Calculated properties

Within DFT-PBEsol, Na2Be3S4 (P-6m2, no. 187) (+2.4% biaxial strain in the (0001) plane) (remark: without LO-TO splitting) is found to have a highest zone-center phonon frequency of 683 cm-1.
Within DFT-PBEsol, L12 ThRh3 (remark: without LO-TO splitting) is found to have a highest zone-center phonon frequency of 181 cm-1.
Within PET-OMAD-S (machine-learned potential), NiAs-type CuSn (P63/mmc) (remark: without LO-TO splitting) is found to have a highest zone-center phonon frequency of 232 cm-1.
Experiment gives MoSSe (Janus 2H-type monolayer, P3m1) a highest zone-centre phonon of 444 cm⁻¹ (monolayer, 10 K, Raman). Within PBE+D3(BJ), 3R-MoSSe (R3m, no. 160) (remark: without LO-TO splitting) is found to have a highest zone-center phonon frequency of 437 cm-1.
Within SevenNet-0 (machine-learned potential), ZrSiC2 (P6_3mc, no. 186) (remark: without LO-TO splitting) is found to have a highest zone-center phonon frequency of 798 cm-1.
Ta2HfN3 (P-6m2, no. 187) was studied in PET-OMat-S (machine-learned potential) (remark: without LO-TO splitting), where its highest zone-center phonon frequency equals 463 cm-1.
Experimentally, GeTe (R3m) has a highest zone-centre phonon of 140 cm⁻¹ (rhombohedral, A1 mode, Raman). Within PET-OMat-S (machine-learned potential), α-germanium monotelluride (R3m, no. 160) (remark: without LO-TO splitting) is found to have a highest zone-center phonon frequency of 148 cm-1.
Experiment gives unstrained SnS2 (P-3m1) a highest zone-centre phonon of 339 cm⁻¹ (single crystal, room-temperature far-infrared reflectivity). Within DFT-r2SCAN, tin(IV) sulfide (SnS2) (Fd-3m, no. 227) (-1% uniaxial strain along [110]) (remark: without LO-TO splitting) is found to have a highest zone-center phonon frequency of 323 cm-1.
Within rigid-ion Morse (force field), Sr2CaO3 (P-3m1, no. 164) (-2.4% biaxial strain in the (0001) plane) (remark: without LO-TO splitting) is found to have a highest zone-center phonon frequency of 527 cm-1.
Within SevenNet-l3i5 (machine-learned potential), Ba2ZrNbO6 (P4/mmm) (remark: without LO-TO splitting) is found to have a highest zone-center phonon frequency of 555 cm-1.
Within DFT (LDA), omega-phase titanium (-1.6% biaxial strain in the (11-20) plane) (remark: without LO-TO splitting) is found to have a highest zone-center phonon frequency of 229 cm-1.
Within SevenNet-l3i5 (machine-learned potential), Ga4P3As (P-4m2, no. 115) (-2.4% biaxial strain in the (001) plane) (remark: without LO-TO splitting) is found to have a highest zone-center phonon frequency of 338 cm-1.
hcp palladium was studied in PET-OMAD-S (machine-learned potential) (remark: without LO-TO splitting), where its highest zone-center phonon frequency equals 225 cm-1.
Cd2GeSiO6 (R3, no. 146) (+2.4% uniaxial strain along [0001], other dimensions held) was studied in DFT-r2SCAN (remark: without LO-TO splitting), where its highest zone-center phonon frequency equals 728 cm-1.
Within DFT-PBEsol, BaCaTi2O6 (Amm2, no. 38) (remark: without LO-TO splitting) is found to have a highest zone-center phonon frequency of 788 cm-1.
MgZnAsF (P-6m2, no. 187) was studied in PBE+D3 (remark: without LO-TO splitting), where its highest zone-center phonon frequency equals 321 cm-1.